{"formula": "hexagonal Co1 Fe2 Pd1", "sg": "P-6m2", "xc": "SevenNet-0 (machine-learned potential)", "bulk modulus [GPa]": 183}
{"formula": "orthorhombic Be1 C1 Ge1 Te1", "sg": "I212121", "case": "-1.6% strain applied along the [100] axis", "xc": "PBEsol", "remark": "doubtful", "density of states within about 0.2 eV of the Fermi level [states/eV per atom]": 0.165}
{"formula": "monoclinic Ba2 La1 Nb1 O6", "sg": "C2/m", "case": "+3% strain applied along the [001] axis", "xc": "PET-OMAD-S (machine-learned potential)", "volume [Å³ per atom]": 16.2, "experiment": "unstrained Ba2 La1 Nb1 O6 (C2/m): volume 16.10 Å³/atom (diffraction)"}
{"formula": "monoclinic La1 O8 Sc1 Ta2", "sg": "Cm", "xc": "PBEsol", "theoretical band gap [eV]": 3.41}
{"formula": "tetragonal Al2 Bi1 La1 O6", "sg": "I-42m", "case": "-0.75% strain applied along the [100] axis", "xc": "LDA", "electron effective mass [electron masses]": 0.27}
{"formula": "Mo1 O6 W1", "case": "2D sheet, isotropic in-plane strain of +1%", "xc": "r2SCAN", "remark": "doubtful", "electron affinity [eV]": 7.47}
{"formula": "cubic Cr3 In1 N4", "sg": "Pm-3m", "xc": "PBE", "remark": "not the ground state", "density [g/cm³]": 6.612, "mean distance to the nearest neighbour [Å]": 2.173, "lattice constant a [Å]": 4.346, "mean distance from the Cr site to its 6 nearest neighbours [Å]": 2.173}
{"formula": "hexagonal C1 In2 O3", "sg": "P63/mcm", "xc": "PBEsol", "formation energy [eV per atom]": -1.01}
{"formula": "cubic Co1 Ga4", "sg": "Im-3m", "xc": "LDA", "formation energy [eV per atom]": -0.14}
{"formula": "rhombohedral Cd1 Pb1 Se1 Te1", "sg": "R3m", "xc": "PBEsol", "shear modulus (Hill average) [GPa]": 21.92, "Young's modulus (Hill average) [GPa]": 58.13, "elastic constant C11 [GPa]": 84.25, "elastic constant C12 [GPa]": 40.30, "elastic constant C13 [GPa]": 44.11, "elastic constant C33 [GPa]": 75.91}
{"formula": "triclinic Ge1 O6 Si1 Sn1", "sg": "P1", "case": "(010) plane strained biaxially by +1.6%", "xc": "MACE-MPA-0 (machine-learned potential)", "energy relative to the unstrained cell [meV/atom]": 1.466, "mean in-plane stress, positive in tension [GPa]": 0.949}
{"formula": "BC8 Ge", "case": "(111) plane strained biaxially by -3%", "xc": "PBEsol", "density of states within about 0.2 eV of the Fermi level [states/eV per atom]": 0.214, "energy relative to the unstrained cell [meV/atom]": 16.64, "mean in-plane stress, positive in tension [GPa]": -4.290}